Calculations on CaRuSi (P4/nmm) with DFT (r2SCAN) yield an enthalpy of formation of -0.7 eV per atom.

With DFT (r2SCAN), we obtain for LiSbO3 (Fddd) an enthalpy of formation of -1.8 eV per atom.

With r2SCAN+rVV10, we obtain for CsIBr (I4/mmm) an enthalpy of formation of -1.4 eV per atom.

With r2SCAN+U, we obtain for Mg2Mn3O8 (R-3m) an enthalpy of formation of -2.2 eV per atom.

Calculations on Cs2AgAs (Cmcm) with DFT (r2SCAN) yield an enthalpy of formation of -0.5 eV per atom.

With r2SCANh, we obtain for ordered Hf0.5Ti0.5O2 (C2/c) an enthalpy of formation of -3.6 eV per atom. As measured, HfTiO4 (orthorhombic alpha-PbO2 type, disordered, Pbcn) has a formation enthalpy of -2034 kJ/mol (powder, 298 K, oxide-melt solution calorimetry with tabulated oxide enthalpies).

Calculations on Sc2CF2 (Pmmn) with r2SCAN+rVV10 yield an enthalpy of formation of -2.7 eV per atom.

Calculations on Pb2ReO4F3 (Pmn21) with r2SCAN+rVV10 yield an enthalpy of formation of -2.1 eV per atom.

Calculations on As2O3 (Fdd2) with r2SCAN+rVV10 yield an enthalpy of formation of -1.3 eV per atom. Experiment gives As2O3 (phase not stated) a formation enthalpy of -156.4 kcal/mol (298 K).

With DFT (r2SCAN), we obtain for ThMn2P2 (P21/m) an enthalpy of formation of -0.8 eV per atom.

With DFT-PBE, we obtain for BiVO4 (Ama2) an enthalpy of formation of -2.0 eV per atom.

Calculations on Ti2NbCu (P42/mmc) with r2SCAN+rVV10 yield an enthalpy of formation of 0.0 eV per atom.

With PBE+D3, we obtain for BaMgP2Se6 (P312) an enthalpy of formation of -0.7 eV per atom.

Calculations on ThMnCoP2 (I4/mmm) with DFT (r2SCAN) yield an enthalpy of formation of -1.0 eV per atom.

Calculations on SrGdMoO4 (Cmc21) with r2SCAN+U yield an enthalpy of formation of -2.9 eV per atom.

With DFT (r2SCAN), we obtain for Heusler LuPd2Pb (Fm-3m) an enthalpy of formation of -0.7 eV per atom.

Calculations on MgMoO4 (C2/m) with r2SCAN+U yield an enthalpy of formation of -2.4 eV per atom. Experiment gives MgMoO4 (monoclinic, C2/m) a formation enthalpy of -1400.4 kJ/mol (298 K).

With DFT (r2SCAN), we obtain for YMnAl (P4/nmm) an enthalpy of formation of -0.3 eV per atom.

Calculations on LaEuTi2O6 (Imm2) with DFT (r2SCAN) yield an enthalpy of formation of -3.5 eV per atom.

Calculations on Cs2GeIF5 (P-6) with r2SCANh yield an enthalpy of formation of -2.6 eV per atom.

Calculations on YMn4Pt2Ge2 (I4/mmm) with r2SCAN+rVV10 yield an enthalpy of formation of -0.6 eV per atom.

With hybrid DFT (HSE06), we obtain for NaCd3SeI5 (Cm) an enthalpy of formation of -0.8 eV per atom.

Calculations on AlB3O6 (P21/c) with r2SCAN+rVV10 yield an enthalpy of formation of -2.7 eV per atom.

With DFT (r2SCAN), we obtain for FeCoNi2 (P4/mmm) an enthalpy of formation of -0.1 eV per atom.

With DFT (r2SCAN), we obtain for CaZn2P2 (P-3m1) an enthalpy of formation of -0.8 eV per atom.

Calculations on AcPoCl (Pnma) with r2SCAN+rVV10 yield an enthalpy of formation of -2.3 eV per atom.

With r2SCAN+rVV10, we obtain for YCoGeH2 (P-6m2) an enthalpy of formation of -0.6 eV per atom.

With r2SCAN+rVV10, we obtain for Li2CdCl4 (C2) an enthalpy of formation of -1.8 eV per atom.

With r2SCAN+U, we obtain for Na2Fe2MoO5 (P-1) an enthalpy of formation of -1.7 eV per atom.

Calculations on AcBi2NiReO9 (Pna21) with r2SCAN+U yield an enthalpy of formation of -2.0 eV per atom.

With DFT (r2SCAN), we obtain for TlCdVO4 (P1) an enthalpy of formation of -1.9 eV per atom.

With r2SCAN+rVV10, we obtain for Ba4BiBr5 (P2/m) an enthalpy of formation of -2.2 eV per atom.